Formula; Space group; Case; Method; Remark; Result; experiment
CsKI2; P-3m1; -; MACE-MPA-0 (machine-learned potential); -; "elastic stiffness constant C44 6.44 GPa; VRH Poisson's ratio 0.269; longitudinal wave speed cL in a polycrystal 2.238 km/s; isotropic aggregate VS 1.258 km/s; elastic Debye temperature θD 111.0 K"; -
Na6CTe; Pmmm; -; GGA-PBE; doubtful: it includes the strain energy of another functional's geometry; heat of formation 0.21 eV atom⁻¹; -
HfZr3O8; C222; -; DFT-LDA; -; electron band mass 0.59 m_e; -
WS2; P63/mmc; +3.6% isotropic strain within the (0001) plane; PBE+D3(BJ); -; "lattice constant a 3.266 Å; c-axis length 11.99 Å; mass density 7.433 g/cm3; mean nearest-neighbor separation 2.433 Å; smallest first-neighbour distance of tungsten 2.433 Å; distance from tungsten to the furthest atom in its first coordination sphere 2.433 Å"; "unstrained WS2 (2H, P63/mmc): a = 3.154 Å; unstrained WS2 (P63/mmc): density 7.6 g/cm³"
SrPbTi2O6; P4/mmm; -3% biaxial strain in the (001) plane; DFT-LDA; doubtful; electron band mass 0.60 m_e; -
InAlO3; R3c; -; MACE-MPA-0 (machine-learned potential); -; bulk modulus K 167 GPa; -
W2SSe3; -; two-dimensional (2D) nanosheet; r2SCAN meta-GGA; doubtful; CBM depth below vacuum 3.91 eV; -
α-Si3N4; P31c; -1% isotropic strain within the (0001) plane; GFN1-xTB (tight binding); -; electron band mass 0.94 m_e; Si3N4 (amorphous): electron mass 0.5 m_e (film, approximate value)
Ta3S4; C2/m; -2% [100] uniaxial strain; r2SCAN meta-GGA; -; density of states within about 0.2 eV of the Fermi energy 0.422 states/eV per atom; -
CdBeF4; Cmmm; -; GGA-PBEsol; -; heat of formation -2.46 eV atom⁻¹; -
Hf4Pt7Ge6; Im-3m; constrained to the Hf4Co7Ge6 lattice; GGA-PBE; -; density of states within about 0.4 eV of the Fermi energy 0.643 states/eV per atom; -
Mg2ZnO3; P-3m1; -0.5% isotropic strain within the (11-20) plane; PET-MAD-S 1.6 (machine-learned potential); -; "total energy per atom referenced to zero strain 0.498 meV per atom; direction-averaged in-plane stress σip (positive for tension) -1.761 GPa"; -
Ga7N2P5; R3m; -; GFN1-xTB (tight binding); without LO-TO splitting; top zone-centre optical mode 450 cm⁻¹; -
Cs2SnGeBr6; P4/m; +2.4% isotropic strain within the (100) plane; r2SCAN meta-GGA; -; calculated direct band gap 0.497 eV; unstrained Cs2SnGeBr6 (alloy, Pm-3m): band gap 1.9 eV (diffuse reflectance)
δ1-MoN; -; -; PBE+D2; -; heat of formation -0.45 eV atom⁻¹; MoN (phase not stated): formation enthalpy -17 kcal/mol
Ge3Ga2Te6; R3m; -1% isotropic strain within the (0001) plane; vdW-DF-cx; -; volume per atom 27.3 Å^3/atom; -
CoRu3Si4; Pm; -; GGA-PBE; -; "density of states within about 0.2 eV of the Fermi energy 0.624 states/eV per atom; spin polarisation in the vicinity of the Fermi level -2.78 %; max. atomic spin moment ms 0.477 μB"; -
Mn2CuAuIn8; P422; +2% uniaxial strain along [110]; GGA-PBE; -; volume per atom 21.6 Å^3/atom; -
Ta2WMoSe8; Imm2; -; DFT-LDA; doubtful: it includes the strain energy of another functional's geometry; heat of formation -0.72 eV atom⁻¹; -
HgSiN2; P3m1; at 10 GPa; GGA-PBE; -; volume per atom 11.9 Å^3/atom; -
V2W3C2N3; Pm; -3% isotropic strain within the (001) plane; r2SCAN meta-GGA; -; density of states within about 0.2 eV of the Fermi energy 0.156 states/eV per atom; -
Mg2CdZnSe4; Pm; -; GGA-PBE; -; electron band mass 0.14 m_e; -
LaYTa2O8; P2; +1.6% isotropic strain within the (001) plane; GGA-PBE; -; "lattice constant a 5.325 Å; b-axis lattice constant 5.761 Å; c-axis length 5.366 Å; mass density 7.285 g/cm3; mean nearest-neighbor separation 2.010 Å; smallest first-neighbour distance of tantalum 1.892 Å"; -
RuFe3Sn4; R3; -; DFT-LDA; -; "N(EF) 0.869 states/eV per atom; spin polarisation in the vicinity of the Fermi level -78.90 %; max. atomic spin moment ms 1.421 μB"; -